Calculated properties

LiN3 in C2/m; PBEsol; lattice constant a: 5.513 Å; lattice constant b: 3.299 Å; lattice constant c: 4.839 Å; cell angle β: 104.92 degrees; vs expt.: a = 5.627, b = 3.319, c = 4.979 Å (on the paper's own axes)
Li<sub>2</sub>B<sub>4</sub>O<sub>7</sub> in I4<sub>1</sub>cd, #110; RPBE (remark: it relaxed far from the starting structure); elastic constant C33: 42.2 GPa; elastic constant C44: 53.6 GPa; elastic constant C66: 52.9 GPa; vs expt.: C33 55.4 GPa (tetragonal), C44 57.3 GPa (tetragonal), C66 48.2 GPa (single crystal, 298 K, plate resonance)
spinel ZnCr<sub>2</sub>S<sub>4</sub> in Fd-3m, #227; r2SCAN (remark: without LO-TO splitting); highest zone-center phonon frequency: 386 cm-1
CuH in P63mc; PBEsol, at 300 K with vibrations, on the crystal relaxed again in that; volume: 8.0 Å³/atom; vs expt.: volume 8.36 Å³/atom (diffraction)
Fe<sub>2</sub>(SeO<sub>3</sub>)<sub>3</sub> in P6<sub>3</sub>/m, #176; r2SCAN; formation energy: -1.11 eV/atom; vs expt.: Fe2(SeO3)3 (phase not stated): formation enthalpy -1.2631 eV/atom (298 K)
C15 LaPt<sub>2</sub> in Fd-3m, #227; r2SCAN; volume: 20.1 Å³/atom; vs expt.: volume 19.58 Å³/atom (diffraction)
ulexite (NaCaB<sub>5</sub>O<sub>6</sub>(OH)<sub>6</sub>·5H<sub>2</sub>O); optB86b-vdW; volume: 8.3 Å³/atom; vs expt.: volume 8.61 Å³/atom (diffraction)
Tl<sub>3</sub>CuNb<sub>2</sub>Se<sub>12</sub> in P2<sub>1</sub>/c, #14, geometry optimized at the r²SCAN+rVV10 level; HSE06 (remark: it relaxed far from the starting structure); computed least direct gap: 1.67 eV
HfAu in P4/nmm, #129; BLYP; volume: 20.6 Å³/atom
tetragonal ZnF<sub>2</sub>; r2SCAN0; elastic constant C33: 218 GPa; elastic constant C44: 41.3 GPa; elastic constant C66: 91.4 GPa; vs expt.: C33 192.2 GPa, C44 39.5 GPa, C66 80.7 GPa
KPb<sub>2</sub>Cl<sub>5</sub> in P2<sub>1</sub>/c, #14; PET-MAD, harmonic, on a structure that the potential relaxed and DFT didn't (remark: it relaxed far from the starting structure; without LO-TO splitting); highest zone-center phonon frequency: 217 cm-1
zincblende CuI, geometry optimized at the r²SCAN+rVV10 level; r2SCANh; computed band gap: 2.53 eV; vs expt.: band gap 2.95 eV (298 K)
hexagonal HfB<sub>2</sub>; PBE; bulk modulus: 250 GPa; vs expt.: bulk modulus 210 GPa (298 K, derived from measured Young's and shear moduli; common value for TiB2, ZrB2 and HfB2)
NaCl-type AgF; PBE+D3; computed band gap: 0.00 eV; vs expt.: band gap 2.8 eV (rocksalt, indirect)
K<sub>2</sub>Ce(PO<sub>4</sub>)<sub>2</sub> in I4<sub>1</sub>/amd, #141; HSE06; formation energy: -2.67 eV/atom
Ba in Im-3m; HSE06+D3; volume: 60.6 Å³/atom; vs expt.: volume 62.50 Å³/atom (5 K, diffraction)
Hf<sub>3</sub>Ge<sub>2</sub> in P4/mbm, #127; HSE06+D3; volume: 18.1 Å³/atom
CsCl-type TmCd in Pm-3m; MS2; elastic constant C33: 88.3 GPa; elastic constant C44: 51.8 GPa; elastic constant C66: 51.8 GPa
Tl<sub>2</sub>Cd<sub>2</sub>(SO<sub>4</sub>)<sub>3</sub> in P2<sub>1</sub>3, #198; PBEsol; lattice constant a: 10.394 Å; vs expt.: a = 10.385 Å (langbeinite)
B19 TiPt; r2SCAN+D3 (remark: in its own antiferromagnetic order); net magnetic moment: 0.00 μB/atom
γ′-Fe4N in Pm-3m; revTPSS; formation energy: 0.00 eV/atom; vs expt.: formation enthalpy -10.9 kJ/mol (298 K)
EuSe2 in I4/mcm; r2SCAN0; spin moment of Eu: 6.95 μB
CeWO4Cl in Pc, on the r2SCAN+U structure; CAM-B3LYP; computed least direct gap: 6.29 eV
Cs<sub>2</sub>CdGe<sub>3</sub>Se<sub>8</sub> in P2<sub>1</sub>2<sub>1</sub>2<sub>1</sub>, #19; HSE06; volume: 34.7 Å³/atom; vs expt.: volume 31.10 Å³/atom (293 K, diffraction)
zincblende GaP in F-43m, #216; rVV10; lattice constant a: 5.528 Å; vs expt.: a = 5.45 Å (cubic, 298 K)
β-GaS in P63/mmc; vdW-DF-cx, Reuss's bound, as under hydrostatic pressure; bulk modulus: 26 GPa; vs expt.: bulk modulus 37 GPa
wurtzite ZnO in P63mc; revPBE+D3; isotropic shear modulus: 36.8 GPa; isotropic Young's modulus: 101 GPa; isotropic Poisson's ratio: 0.373; elastic constant C11: 185 GPa; elastic constant C12: 114 GPa; elastic constant C13: 99.7 GPa; vs expt.: shear modulus 46.3 GPa (zincite, single crystal, 298 K, constant electric field), Young's modulus 123.5 GPa (polycrystal, 298 K), Poisson's ratio 0.357 (zincite), C11 209 GPa (bulk), C12 121.1 GPa (single crystal), C13 105 GPa (wurtzite)
MnAl<sub>2</sub>O<sub>4</sub> spinel; PBEsol; bulk modulus: 191 GPa; vs expt.: bulk modulus 200 GPa (single crystal, Brillouin scattering)
La<sub>2</sub>ZrS<sub>5</sub> in Pnma, #62; PBE0; lattice constant a: 11.551 Å; lattice constant b: 8.193 Å; lattice constant c: 7.412 Å; vs expt.: a = 11.478, b = 8.201, c = 7.38 Å (100 K, diffraction, on the paper's own axes)
δ-NbNi<sub>3</sub>; r2SCAN+D3; volume: 11.9 Å³/atom; vs expt.: volume 12.32 Å³/atom (diffraction)
tetragonal Mo<sub>2</sub>N; B3LYP; net magnetic moment: 0.00 μB/atom
Ti3AlC2 in P63/mmc; r2SCAN0 (remark: without LO-TO splitting); highest zone-center phonon frequency: 686 cm-1; vs expt.: highest zone-centre phonon 663 cm⁻¹ (by Raman scattering)